{"compound": "CeCoSi2", "space_group": "Cmcm", "method": "DFT-PBE", "volume per atom [Å³ per atom]": 16.8}
{"compound": "AuK2Sb", "space_group": "Cmcm", "method": "r2SCAN+rVV10", "volume per atom [Å³ per atom]": 32.9}
{"compound": "As3K7", "space_group": "R3m", "method": "DFT-HSE06", "volume per atom [Å³ per atom]": 34.7}
{"compound": "B2MgO6Zr", "space_group": "R-3", "method": "DFT-PBE", "volume per atom [Å³ per atom]": 10.2}
{"compound": "double perovskite Gd2NiO6Ru", "method": "r2SCAN+U", "volume per atom [Å³ per atom]": 11.6}
{"compound": "HgI6Pt2", "space_group": "P21/c", "method": "r2SCAN+rVV10", "volume per atom [Å³ per atom]": 35.8}
{"compound": "Na6O7Si2", "space_group": "P1", "method": "DFT-r2SCAN", "volume per atom [Å³ per atom]": 13.4}
{"compound": "LiScSi", "space_group": "F-43m", "method": "DFT-r2SCAN", "volume per atom [Å³ per atom]": 20.6}
{"compound": "LiO4Rb2Ta", "space_group": "Cmc21", "method": "r2SCAN+rVV10", "volume per atom [Å³ per atom]": 18.1}
{"compound": "I3Zr", "space_group": "Pmmn", "method": "r2SCAN+D4", "volume per atom [Å³ per atom]": 39.8, "experimental value": "I3Zr (P63/mcm): volume = 37.78 Å³/atom (diffraction)"}
{"compound": "CeNiSi2", "space_group": "Cmcm", "method": "DFT-r2SCAN", "volume per atom [Å³ per atom]": 16.9}
{"compound": "Fe2O3", "space_group": "R3m", "method": "r2SCAN+U", "volume per atom [Å³ per atom]": 10.8, "experimental value": "Fe2O3 (R-3c): volume = 10.06 Å³/atom (diffraction)"}